Calculated properties

In experiments on PbO2 (P42/mnm) at ambient pressure, the volume is 13.88 Å³/atom (diffraction). We ran LDA on PbO2 (space group Fm-3m) (at 4.5 GPa) and found that its V/N is 11.8 Å³ per atom.
When NbRuIr2 (space group P4/mmm) is calculated with optB88-vdW, the V/N is 15.0 Å³ per atom.
When orthorhombic Cs₂ZnClI₃ (space group Immm, no. 71) is calculated with HSE06, the V/N is 41.9 Å³ per atom.
When tetragonal ordered GaAs₀.₂₅Sb₀.₇₅ (space group I4̄2m, no. 121) is calculated with revTPSS, the V/N is 27.2 Å³ per atom.
In experiments on C4H8N2OS (P21/c) at ambient pressure, the volume is 10.29 Å³/atom (298 K, diffraction). When monoclinic C₄H₈N₂OS (space group P2₁/c, no. 14) (at a pressure of 2 GPa) is calculated with PET-OMAD-S+D3(BJ) (machine-learned potential), the V/N is 8.0 Å³ per atom.
Experiment gives unstrained Ti3Ga (P63/mmc) a volume of 16.54 Å³/atom (diffraction). When tetragonal Ti₃Ga (space group I4/mmm, no. 139) ((001) plane strained biaxially by +1%) is calculated with PET-OMat-S (machine-learned potential), the V/N is 16.6 Å³ per atom.
Experiment gives unstrained V2O5 (Pmmn) a volume of 12.65 Å³/atom (diffraction). We ran MACE-MPA-0+D3(BJ) (machine-learned potential) on beta-V₂O₅ (space group P2₁/m, no. 11) (under uniaxial strain of +2% in the [010] direction) and found that its V/N is 11.7 Å³ per atom.
When hexagonal Sb₃Te₃O (space group P6₃/m, no. 176) is calculated with PBEsol, the V/N is 29.5 Å³ per atom.
When hexagonal MoTaS₄ (space group P6̄m2, no. 187) is calculated with rev-vdW-DF2, the V/N is 18.6 Å³ per atom.
When cubic Ca₃GeO₅ (space group P4̄3m, no. 215) ((001) plane strained biaxially by -1%) is calculated with r2SCAN, the V/N is 14.4 Å³ per atom.
Measurements on LaScO3 (Pnma) find a volume of 13.31 Å³/atom (diffraction). We ran r2SCAN on cubic LaScO₃ and found that its V/N is 13.3 Å³ per atom.
When monoclinic HfSbO₄ (space group C2/m, no. 12) is calculated with r2SCAN+D3(BJ), the V/N is 13.9 Å³ per atom.